Calculated properties

intermetallic Ti₂AuAl (space group P4/mmm, #123) | DFT-r2SCAN | volume per atom: 17 A^3/atom
gold monosulfide (AuS) (space group C2/m, #12) | r2SCAN+rVV10 | volume per atom: 22 A^3/atom
Cu₂Bi₂O₂TeS (space group P4mm, #99) | DFT-r2SCAN | volume per atom: 18 A^3/atom
Ti3CoPt2 (space group P4/mmm) | DFT-r2SCAN | volume per atom: 15 A^3/atom
ZnPSeS₂ (space group C2/m, #12) | r2SCAN+rVV10 | volume per atom: 21 A^3/atom
ZrRbS₂F (space group P2₁/m, #11) | r2SCAN+rVV10 | volume per atom: 24 A^3/atom
Ta2WCr (space group Fm-3m) | DFT-r2SCAN | volume per atom: 16 A^3/atom
intermetallic MnNiRhSn (space group F4̄3m, #216) | DFT-r2SCAN | volume per atom: 15 A^3/atom
C7H20ClO2PSi2 (space group P-1) | r2SCAN+rVV10 | volume per atom: 10 A^3/atom
Mg3TiPt4 (space group Pmma) | DFT-r2SCAN | volume per atom: 16 A^3/atom
C₂H₈CaO₆P₂ (space group C2/c, #15) | r2SCAN+rVV10 | volume per atom: 10 A^3/atom
In₄GeSb₂Po (space group I4̄2m, #121) | r2SCAN+rVV10 | volume per atom: 34 A^3/atom
Mg2Rh3Te (space group P-3m1) | DFT-r2SCAN | volume per atom: 16 A^3/atom
cesium sodium tin fluoride (CsNaSnF₆) (space group P312, #149) | DFT-r2SCAN | volume per atom: 21 A^3/atom; vs expt.: CsNaSnF6 (Pbcn): volume 17.40 Å³/atom (diffraction)
intermetallic Y₃Pt₂Ga₇ (space group Cmmm, #65) | DFT-r2SCAN | volume per atom: 19 A^3/atom
Cr(SO4)2 (space group P1) | r2SCAN+U | volume per atom: 13 A^3/atom
La2YCBi (space group P4/mmm) | r2SCAN+rVV10 | volume per atom: 27 A^3/atom
RaGdCuO₅B (space group P4bm, #100) | r2SCAN+U | volume per atom: 13 A^3/atom
intermetallic Ba₃Sr₄Ag₄ (space group Immm, #71) | DFT-r2SCAN | volume per atom: 40 A^3/atom
BiSrBSe₄ (space group C2/m, #12) | r2SCAN+rVV10 | volume per atom: 27 A^3/atom
intermetallic Pd₂Pt₆Sn (space group P4₂/mnm, #136) | DFT-r2SCAN | volume per atom: 16 A^3/atom
ordered Cs₀.₅Rb₀.₅CaBi (space group P4mm, #99) | r2SCAN+rVV10 | volume per atom: 43 A^3/atom
C₂H₂BrN₃Zn (space group P2₁/c, #14) | r2SCAN+rVV10 | volume per atom: 15 A^3/atom; vs expt.: volume 15.06 Å³/atom (90 K, diffraction)
In2Te2S (space group I41md) | r2SCAN+rVV10 | volume per atom: 40 A^3/atom